| formula | space group | case | theory | remark | result | measured |
|---|---|---|---|---|---|---|
| Mg$_6$Ga$_2$N | Fm$\bar{3}$m, no. 225 | - | LDA | - | electronic DOS in a window of about ±0.2 eV centered on the Fermi energy 0.427 states/eV per atom | - |
| Sr$_4$AsP$_{11}$ | P1, no. 1 | - | r²SCAN+D4+SOC | doubtful | reciprocal of the direction-averaged inverse hole effective mass 0.848 m_e | - |
| Ga$_2$Al$_2$P$_3$Sb | R3m, no. 160 | shear strain of +6.75% between the [0001] and [1$\bar{1}$00] directions | GGA-PBEsol | - | elastic strain energy 11.53 meV/atom; shear component of the stress tensor 2.526 GPa | - |
| Ag$_2$ZnSnTe$_4$ | I$\bar{4}$, no. 82 | +0.75% biaxial strain parallel to (001) | evGW0@r²SCAN | - | computed minimum vertical band gap 0.803 eV | - |
| Sc$_3$BiSe$_4$Cl$_4$ | Cm, no. 8 | - | LDA | doubtful: it includes the strain energy of another functional's geometry | formation energy referenced to the P63mc phases of BiSeCl and ScSeCl 8.089 meV/atom | - |
| Zr$_2$AgAl | I4/mmm, no. 139 | constrained to the Zr$_2$ZnAl lattice | r²SCAN | - | ρ$_{ab}$ (phonon-limited, 300 K) 20.50 μΩ·cm; phonon-limited electrical resistivity ρ$_c$ at 300 K 35.88 μΩ·cm; λ$_e$-ph 0.450; electron mean free path at 300 K 5.104 nm | - |
| rocksalt ZnO | Fm$\bar{3}$m, no. 225 | -1% uniaxial strain parallel to [001] | LDA | - | volume per atom 9 Å³/atom | unstrained ZnO (P63mc): volume = 11.90 Å³/atom (298 K, diffraction) |
| LuSeF | P4/nmm, no. 129 | - | GGA-PBEsol | - | ΔH$_f$ -2.8 eV atom⁻¹ | - |